| formula | space group | case | theory | computed band gap [eV] | experiment |
|---|---|---|---|---|---|
| ordered Ga₀.₂₅Al₀.₇₅N | Pm, No. 6 | +1% biaxial strain in the (010) plane | PBE+D4 | 3.37 | Ga0.25Al0.75N (alloy, P63mc): band gap 5.2 eV (film, doped, 295 K, photoluminescence) |
| C1 Ge1 | P6₃mc, No. 186 | on the lattice of SiC | GW (G₀W₀@PBEsol) | 3.13 | - |
| As2 Ga7 P4 Sb1 | R3m, No. 160 | +0.75% uniaxial strain along [0001] | DFT (PBE) | 0.00 | - |
| ordered Ge₀.₅Si₀.₅O₂ | Cmmm, No. 65 | -0.5% biaxial strain in the (100) plane | HSE06@PBE | 4.78 | - |
| ordered PbS₀.₂Te₀.₈ | I4/mmm, No. 139 | - | HSE03 | 0.56 | - |
| Al1 P1 S4 | P4̄2c, No. 112 | +2% biaxial strain in the (001) plane | r2SCAN meta-GGA | 2.79 | - |
| AuAlAsI | R3m | +0.8% biaxial strain in the (0001) plane | RPBE | 1.06 | - |
| layered alpha-LiAlO₂ | - | -0.5% biaxial strain in the (11-20) plane | SCAN | 7.77 | - |